1. KSr2SbS4 in Cm: HSE06 calculated least direct gap 2.17 eV
2. K2Ti2O5 in C2/m: HSE06 volume 15.7 Å³ per atom
3. calcium gallium silicide Ca4Ga3Si5 in P-6m2: r2SCAN volume 21.1 Å³ per atom
4. Pt-In compound Pt13In9 in C2/m: r2SCAN width of the hyperbolic range of photon energy 0.00 eV, chroma C* 8, lightness L* 79, redness a* 1, yellowness b* 8, least plasma energy over polarisations 2.81 eV
5. Lu2O2Se in P-3m1: r2SCAN electronic permittivity by r2SCAN 5.24
6. orthorhombic CaCl2 in Pnnm, temperature: 300: Boltzmann equation in PET-OMAD (on a structure that the potential relaxed and DFT didn't) mean lattice thermal conductivity at 300 K by the Boltzmann equation in a learned potential 1.60 W/(m K), lattice thermal conductivity in its best direction at 300 K by the Boltzmann equation in a learned potential 1.70 W/(m K), lattice thermal conductivity in its worst direction at 300 K by the Boltzmann equation in a learned potential 1.40 W/(m K), ratio of the best direction's lattice thermal conductivity to the worst's at 300 K by the Boltzmann equation in a learned potential 1.29, mean lattice thermal conductivity with one isotope of each element at 300 K by the Boltzmann equation in a learned potential 1.60 W/(m K), mean width of the phonons, as a share of their frequency, at 300 K by the Boltzmann equation in a learned potential 5.7 % [experiment: thermal conductivity = 0.04 W/(cm K), or 4 W/(m K)]
7. mercury tungsten oxide HgWO4 in C2/c: r²SCAN+rVV10 formation energy -1.74 eV per atom [experiment: formation enthalpy = -937 kJ/mol (298 K)]
8. W2MoS6 in Cm: r²SCAN+D4 net magnetic moment 0.00 μB per atom
9. CdZnSi2O6 in C2/c: r2SCAN calculated band gap 3.40 eV
10. In3PS2 in P3m1: r²SCAN+rVV10 formation energy -0.55 eV per atom
11. calcium antimonide CaSb2 in Cmcm: PBEsol calculated band gap 0.00 eV [experiment: CaSb2 (P21/m): band gap = 0 eV (a metal, no gap)]
12. CdSbBr2 in P-3m1: r²SCAN+D4 (remark: or more) hole mass in the heaviest direction 50 mₑ